Calculated properties

- HfPtSe2Te2 [Pm]: PBE+D3(BJ) unit cell dimension a 6.136 Å, unit cell dimension b 3.835 Å, lattice parameter c 6.225 Å, ρ_calc 8.922 g/cm^3, mean distance to the closest neighbouring atom 2.623 Å, cell angle beta (conventional cell) 91.33 degrees
- orthorhombic La-Bi compound LaBi2 [Cmce], (110)-oriented surface, 9.2 Å film: PBEsol surface energy per unit area 0.8 J/m2
- orthorhombic strontium hafnium titanium oxide Sr3HfTi2O9 [Cmmm], Ni at the Ti position (Ni_Ti), 1 in 4: PBEsol energy of substitution 8.1 eV
- rocksalt KI: PBEsol computed VBM–CBM gap 3.9 eV; vs observed: band gap = 6.2 eV (rocksalt)
- HgZnTe2 [P3m1], neutral Te-on-Zn antisite (site 3 of 3), 36-atom cell, from the pure elements: PBE formation energy E_f 2.1 eV
- SnO2, (100) film, about 11 Å thick, with S for the outermost O: PBE+D3 work function Φ 5.7 eV
- rhombohedral YSbI6 [R3]: PBE+D3(BJ) average volume per atom 41 Å3/atom
- hexagonal nickel molybdenum phosphide NiMoP2 [P6_3/mmc], neutral Mo-on-P antisite (Mo_P), 32-atom cell, from the pure elements: PET-OMat-S (machine-learned potential) formation energy E_f 3.3 eV